Task: estimate the optB86b-vdW result for YPtSn (P6₃mc).
Answer: DOS near E_F (about ±0.2 eV) 0.608 states/eV per atom

Task: estimate the r²SCAN+rVV10+SOC result for Sc3ZnAl2 (P4/mmm).
Answer: DOS near E_F (about ±0.2 eV) 0.498 states/eV per atom

Task: estimate the EV93 result for Ba₂Cu₂CoO₂S₂ (I4/mmm).
Answer: DOS near E_F (about ±0.2 eV) 0.328 states/eV per atom, spin polarization around the Fermi energy -58.70 % and highest spin magnetic moment among all atomic sites 1.936 μB
Experiment gives Ba2Cu2CoO2S2 (I4/mmm) an ordered moment of 4.45 μB (for Co, powder neutron diffraction).

Task: estimate the mBEEF result for Sn3Cu2In (P-6m2) (on the lattice of Ag3Cu2In).
Answer: DOS near E_F (about ±0.2 eV) 0.360 states/eV per atom